GaMo4Te8 (F-43m, No. 216), -1% biaxial strain in the (001) plane; PET-OMat-S (machine-learned potential); volume: 25 Å³/atom
GaAlP2 (P3m1), +1% uniaxial strain along [1-100]; PET-OMAD-S (machine-learned potential); volume: 20 Å³/atom
AuGeN (P63mc); PBE; density of states within about 0.2 eV of the Fermi level: 0.197 states/eV per atom
Mo4W3 (Fmmm, No. 69), +0.8% biaxial strain in the (001) plane; PBE; volume: 16 Å³/atom
GePtZr (F-43m, No. 216), at 6 GPa; PBEsol; lattice constant a: 6.063 Å; density: 10.70 g/cm³; mean distance to the nearest neighbour: 2.625 Å; shortest distance from Zr to its first shell of neighbours: 2.625 Å; longest distance from Zr to its first shell of neighbours: 2.625 Å; change in volume: -3.417 %
CuCo2S4 (Fd-3m), +1.6% biaxial strain in the (001) plane; PET-OMat-S (machine-learned potential); energy relative to the unstrained cell: 3.333 meV/atom; mean in-plane stress, positive in tension: 2.273 GPa
Al2SeS, sheet; PBEsol; ionization energy: 6.0 eV
Al3P2As (P3m1), +0.5% uniaxial strain along [0001]; TPSS; calculated smallest direct gap: 2.071 eV
Nb4CN3 (Cmmm); vdW-DF; calculated band gap: 0.0 eV
O2SeSrTi (Pmm2, No. 25), at 5 GPa; LDA (remark: without LO-TO splitting); highest zone-center phonon frequency: 716 cm-1
ordered Na0.5Li0.5TaO3 (R3, No. 146); PBE; volume: 12 Å³/atom
CGe7Si8 (C2, No. 5), +0.75% biaxial strain in the (001) plane; LDA; calculated smallest direct gap: 0.463 eV
SbVS4 (P63/mmc), spins ferromagnetic; PBE+D3(BJ); formation energy: -0.4 eV/atom
SbSnTe4Y, atomically thin sheet, on the lattice of SnBiSbTe4; PBEsol; hole mass (harmonic mean over directions): 0.215 m_e
B2 PdMn (Pm-3m); PBEsol (remark: not the ground state); Drude plasma energy (mean over directions): 6.580 eV; resistivity times mean free path, ρλ (mean over directions): 8.118 10⁻¹⁶ Ω m²
AlSb (Cmcm); r²SCAN; density: 4.948 g/cm³; mean distance to the nearest neighbour: 2.744 Å; lattice constant a: 5.470 Å; lattice constant b: 6.847 Å; lattice constant c: 5.331 Å; shortest distance from Al to another atom: 2.744 Å; vs experiment: AlSb (zincblende, F-43m): density 4.22 g/cm³
ordered W0.5Mo0.5Se2, atomically thin sheet, +1.5% uniaxial strain in its plane, at right angles to a shortest lattice vector; GFN1-xTB (tight binding); energy relative to the unstrained cell: 1.941 meV/atom; uniaxial stress, positive in tension: 1.271 N/m
AgGa2LiS4 (I-42m, No. 121), -1.2% biaxial strain in the (001) plane; HSE06@PBE; calculated smallest direct gap: 2.684 eV
CSi2Sn (Pmm2, No. 25), at 5 GPa; optB88-vdW; volume: 17 Å³/atom
ordered Si0.5Sn0.5 (Imm2, No. 44); SevenNet-0 (machine-learned potential) (remark: without LO-TO splitting); highest zone-center phonon frequency: 429 cm-1
BaIn2 (P4/nmm, No. 129), -4.5% uniaxial strain along [110]; RPBE (remark: without LO-TO splitting); highest zone-center phonon frequency: 123 cm-1
ordered Sc0.25In0.25Al0.5N (I-4, No. 82), -1.2% uniaxial strain along [001]; r²SCAN; energy relative to the unstrained cell: 0.543 meV/atom; uniaxial stress, positive in tension: -1.128 GPa
AlN (Fm-3m); SevenNet-l3i5 (machine-learned potential); shear modulus (Hill average): 176.1 GPa; Young's modulus (Hill average): 433.5 GPa; elastic constant C11: 390.5 GPa; elastic constant C12: 207.6 GPa; elastic constant C44: 272.6 GPa; Poisson's ratio (Hill average): 0.231; vs experiment: AlN (P63mc): shear modulus 130 GPa (polycrystal, ultrasonic), Young's modulus 340 GPa (ceramic, 98% AlN), Poisson's ratio 0.25 (ceramic, 298 K)
Co2Ru2TaTi (Imm2, No. 44), -1.5% biaxial strain in the (010) plane; rev-vdW-DF2; density of states within about 0.2 eV of the Fermi level: 1.234 states/eV per atom; energy relative to the unstrained cell: 7.779 meV/atom; mean in-plane stress, positive in tension: -6.112 GPa
ScSn3Ge4 (Pm-3m); PBE; calculated band gap: 0.0 eV
NaCrN2 (I-42d), +0.8% biaxial strain in the (001) plane; PBE; volume: 14 Å³/atom
GaIn2O6Y (R3, No. 146), -1% uniaxial strain along [1-100]; PET-OMat-S+D3(BJ) (machine-learned potential); energy relative to the unstrained cell: 0.733 meV/atom; uniaxial stress, positive in tension: -1.776 GPa
V5NbC3N3 (P3m1); MACE-MPA-0 (machine-learned potential); volume: 9 Å³/atom
In3Li (Pm-3m, No. 221); LDA (VWN); density of states within about 0.2 eV of the Fermi level: 0.440 states/eV per atom
TiO2 (P3121); SevenNet-l3i5 (machine-learned potential); volume: 20 Å³/atom; vs experiment: TiO2 (P42/mnm): volume 10.41 Å³/atom (diffraction)
BiSb3Se6 (R3m); PET-OMat-S+D3(BJ) (machine-learned potential); bulk modulus: 41 GPa
AgAlCu (P3m1, No. 156); PBEsol; density of states within about 0.2 eV of the Fermi level: 0.295 states/eV per atom; mean Fermi velocity: 9.327 10⁵ m/s; shear modulus (Hill average): 38.98 GPa; Young's modulus (Hill average): 105.5 GPa; elastic constant C11: 173.9 GPa; elastic constant C12: 98.97 GPa